Within r2SCAN+U, Sr3LaAgMn2O9 (01-11) (P321) is found to have an E_surf of 1.2 J/m².
HgTe7 (mercury telluride) (P3121) was studied in r2SCAN+rVV10, where its mean atomic volume equals 33 Å³/atom.
Within r²SCAN, C5A3 (Ca5Al6O14) is found to have a mean atomic volume of 13 Å³/atom. As measured, Ca5Al6O14 (Cmc21) has a volume of 12.70 Å³/atom (diffraction).
Within r²SCAN, Ti2TaRe3 intermetallic (Cmmm) is found to have a ρ_calc of 15.01 g cm⁻³, an energy relative to competing phases of 18 meV atom⁻¹, an E_coh of 7.14 eV per atom and an electronic density of states at the Fermi level N(EF) of 0.50 per eV per atom.
Within r²SCAN, the (10-10) surface plane of FeN (iron nitride) (P63mc) is found to have an E_surf of 1.6 J/m².
Within r2SCAN+rVV10, 2H-LiTaSe2 (temperature: 300) is found to have a max. principal κL (300 K, BTE, r2SCAN) of 13.11 W/m·K, an average lattice thermal conductivity κL at 300 K without isotope scattering (Boltzmann transport equation, r2SCAN) of 10.42 W/m·K, a four-phonon (4ph) share of scattering among the phonons responsible for heat transport at 300 K from the Peierls–Boltzmann equation in r2SCAN of 7.7 %, a phonon mean free path at 50% cumulative lattice thermal conductivity at 300 K (BTE, r2SCAN) of 36.5 nm, a lattice thermal conductivity along the a axis at 300 K from the Boltzmann transport equation with r2SCAN of 13.11 W/m·K and a phonon thermal conductivity along b at 300 K from r²SCAN Boltzmann transport calculations of 13.11 W/m·K.
Within r2SCAN+rVV10, MgBeTe2 (P-4m2) is found to have a computed minimum direct band gap of 2.56 eV.
TlRh5S8 (thallium rhodium sulfide) (P-1) was studied in r²SCAN, where its mean atomic volume equals 19 Å³/atom.
BeBON (R3m) (temperature: 300, grain: 20) was studied in Boltzmann equation in the hybrid HSE06, where its average lattice thermal conductivity at 300 K from the Boltzmann transport equation (HSE06) equals 456.61 W/m·K, its κL along the lowest-κ direction at 300 K (HSE06, BTE) equals 301.12 W/m·K, its κph anisotropy ratio (max/min, 300 K, HSE06-BTE) equals 1.77, its mean ratio of phonon linewidth to phonon frequency at 300 K from the Boltzmann equation with HSE06 force constants equals 0.10 %, its off-diagonal share of the lattice thermal conductivity at 300 K in an HSE06 BTE calculation equals 0.12 % and its orientation-averaged phonon thermal conductivity at 300 K for a crystallite size of 20 nm, calculated with the HSE06 hybrid functional equals 54.3 W/m·K.
Within r2SCAN+rVV10, Ti3Ru2OsP3 (titanium ruthenium osmium phosphide) (Pnma) is found to have a mean atomic volume of 14 Å³/atom.
Within r²SCAN, MoRe3B4 (molybdenum rhenium boride) (P3m1) is found to have a ρ_calc of 13.45 g cm⁻³, an energy relative to competing phases of 273 meV atom⁻¹, an E_coh of 6.76 eV per atom and an electronic density of states at the Fermi level N(EF) of 0.54 per eV per atom.
Within r2SCAN+U, Ag3VO4 (silver vanadium oxide) (C2/c) is found to have a formation energy per atom of -1.2 eV per atom.